DFT results

We ran PBEsol on NaBaCeSbO6 in #216 (-0.5% [111] uniaxial strain) and found that its lattice parameter a is 8.389 angstrom, its density ρ is 5.831 g/cm³ and its average transverse strain is 0.221 %.
We ran LDA on Cs2FBr in #123 (remark: doubtful) and found that its hole eff. mass (directional harmonic avg.) is 2.066 m_e.
We ran PET-MAD-S 1.6 (machine-learned potential) on LiLa4CuO8 in #65 (+0.8% [100] uniaxial strain) and found that its total energy per atom referenced to zero strain is 0.424 meV atom⁻¹ and its σ (uniaxial, tension positive) is 1.330 GPa.
We ran PET-MAD-S 1.6 (machine-learned potential) on cubic perovskite SrNbO3 in #221 and found that its K0 is 180 GPa.
Measurements on CuCr4FeS8 (F-43m) find a = 9.907 Å (diffraction). We ran PBE on CuCr4FeS8 in F-43m and found that its lattice parameter a is 9.877 angstrom, its density ρ is 4.025 g/cm³ and its average nearest-neighbour interatomic distance is 2.304 angstrom.
We ran r²SCAN on SrLa2TiO6 in #155 and found that its hole eff. mass (directional harmonic avg.) is 3.754 m_e.
We ran SevenNet-l3i5+D3(BJ) (machine-learned potential) on ordered In0.4Al0.6As in #5 (+1% (001) biaxial strain) and found that its volume per atom is 25 Å3/atom.
We ran PBEsol on matlockite-type samarium oxychloride (+1.6% (110) biaxial strain) and found that its total magnetic moment per atom is 1.7 μB per atom.